Crystal	Space group	Case	measured	Theory	Remark	Result
PbTiSr₂O₆	P4/mmm	-	-	PBE	-	formation energy per atom -2.31 eV atom⁻¹
NiTi₄P	P4/mcc	+0.75% biaxial strain in the (100) plane	-	PBEsol	doubtful	mean in-plane stress (negative in compression) 1.511 GPa
HgZnMgTe₃	Imm2	-	-	SCAN	-	hole conductivity effective mass (directional harmonic mean) 0.198 m_0
stannic oxide	-	sheet	-	optB88-vdW	-	calculated bandgap energy 2.35 eV
Ni₆GeSi	P4/mmm	-	-	PBE	-	average volume per atom 11.1 A^3/atom
L12 SnPd₃	Pm-3m	+0.5% uniaxial strain along [111]	-	PBEsol	without LO-TO splitting	ω_max(Γ) 207 1/cm
BC₂N	Pmm2	+4.5% uniaxial strain along [010], other dimensions held	unstrained BC2N (phase not stated): band gap 2.0 eV	GW (G0W0@PBE)	-	calculated bandgap energy 2.59 eV
tantalum(V) oxide	Pmmn	-0.5% biaxial strain in the (001) plane	unstrained Ta2O5 (Pmmm): volume 12.73 Å³/atom (diffraction)	PBE	-	average volume per atom 14.0 A^3/atom